potassium trifluorostannate(II) (Pmmn) by HSE06 hybrid DFT → computed least direct gap 4.67 eV
SrGa₂Te₄ (I422) by HSE06 hybrid DFT → computed least direct gap 1.36 eV [observed: SrGa2Te4 (I4/mcm): band gap = 0.93 eV (powder, 295 K, diffuse reflectance)]
lead(II) thiocyanate (Pm) by HSE06 hybrid DFT → computed least direct gap 3.68 eV
CsAgBrCl (P4/nmm) by HSE06 hybrid DFT → computed least direct gap 3.86 eV
NdV₂O₆(IO₃) (Pbcm) by r2SCAN meta-GGA (remark: 4f levels left out) → computed least direct gap 2.82 eV
Hg₂SnCl₆ (R-3) by HSE06 hybrid DFT → computed least direct gap 3.69 eV
AlPS4 (I222) by HSE06 hybrid DFT → computed least direct gap 3.66 eV
thallium indium diselenide (P6₃/mmc) by HSE06 hybrid DFT → computed least direct gap 1.18 eV [observed: TlInSe2 (TlSe type, I4/mcm): smallest direct gap = 1.36 eV (single crystal, forbidden direct transition fit, optical absorption)]
ordered Cs₂Te₀.₅S₂.₅ (Pmc2₁) by HSE06 hybrid DFT → computed least direct gap 2.11 eV, computed band gap with spin-orbit coupling 2.09 eV
CdGe2O5 (P-1) by HSE06 hybrid DFT → computed least direct gap 3.77 eV
TiSb₂O₅ (Pbcn) by HSE06 hybrid DFT → computed least direct gap 1.95 eV
MgGe₃Te₄ (R3m) by HSE06 hybrid DFT → computed least direct gap 0.95 eV
KPdTlAs₂ (Cmcm) by HSE06 hybrid DFT → computed least direct gap 0.82 eV, computed band gap with spin-orbit coupling 0.33 eV
Hg3OCl (C2/c) by HSE06 hybrid DFT → computed least direct gap 2.06 eV
Cs2PdI4Br2 (Imm2) by HSE06 hybrid DFT → computed least direct gap 1.33 eV
Mg₂Ga₂Se₅ (Imm2) by HSE06 hybrid DFT → computed least direct gap 1.56 eV
Zn(HCO2)(OH) (Cc) by HSE06 hybrid DFT → computed least direct gap 6.64 eV
bismuth phosphate (C2/c) by r2SCAN+rVV10 → computed least direct gap 4.15 eV
Na₃AsSe₄ (I-43m) by r2SCAN+rVV10 → computed least direct gap 0.83 eV
Ag₂PbHgCl₆ (R3) by HSE06 hybrid DFT → computed least direct gap 3.29 eV
rubidium hexafluoroplumbate (P-3m1) by HSE06 hybrid DFT → computed least direct gap 5.68 eV, computed band gap with spin-orbit coupling 5.67 eV
rubidium dibromoiodide (Pnma) by HSE06 hybrid DFT → computed least direct gap 3.05 eV
K₂Na₂BaP₂ (R-3m) by HSE06 hybrid DFT → computed least direct gap 1.63 eV
NaTlBi₂S₄ (P2/m) by HSE06 hybrid DFT → computed least direct gap 0.57 eV
KSnTaS₅ (P1) by HSE06 hybrid DFT → computed least direct gap 2.30 eV, computed band gap with spin-orbit coupling 2.26 eV
Pb₂MgUO₆ (R3) by HSE06 hybrid DFT → computed least direct gap 2.80 eV
Li2AgCuTe2 (Pmc21) by HSE06 hybrid DFT → computed least direct gap 1.57 eV
copper diphosphide (P2₁/c) by HSE06 hybrid DFT → computed least direct gap 1.56 eV
sodium lutetium tungstate (I-4) by HSE06 hybrid DFT → computed least direct gap 5.26 eV
Cs₂SiP₂ (Ibam) by r2SCAN+rVV10 → computed least direct gap 1.83 eV
LiBi₂TaO₆ (R3) by r2SCAN meta-GGA → computed least direct gap 3.68 eV
SrAgP (P6₃/mmc) by HSE06 hybrid DFT → computed least direct gap 0.90 eV